First-principles data

cubic cadmium telluride, applied [110]–[001] shear of +3%; PBEsol; average nearest-neighbor distance ⟨dNN⟩: 2.804 Å; d_min(Cd–first shell): 2.804 Å; maximum first-shell bond length around cadmium: 2.820 Å
Ta₂Mo₄CN₅ in #156; r2SCAN; V/N: 10.4 Å^3/atom
In₆SbBi₅ in #25, ε_biax = +2% in the (001) plane, all other strains zero; PBE; energy relative to the unstrained structure: 6.645 meV per atom; average in-plane stress (tensile positive): 1.672 GPa
YBiAl2O6 in P-3m1; PBE; direction-averaged hole mass mh (harmonic mean): 1.408 m0
CaGaGeH in #156, +2% (0001) biaxial strain; PBEsol; V/N: 17.6 Å^3/atom; vs experiment: unstrained CaGaGeH (P3m1): volume = 17.90 Å³/atom (diffraction)
MgH₂TeO₅ in #15; PBEsol; density: 3.654 g/cm^3; average nearest-neighbor distance ⟨dNN⟩: 1.552 Å; cell parameter a: 7.061 Å; unit-cell edge length b: 8.620 Å; c lattice constant: 7.719 Å; angle between the a and c axes of the conventional cell: 115.2 degrees
AlSe (aluminum monoselenide), atomically thin sheet; LDA; electron effective mass m*: 0.35 m0
paraelectric lithium niobate in #167; AM05; computed energy band gap: 2.35 eV; vs experiment: LiNbO3 (trigonal, R3c): band gap = 4.0 eV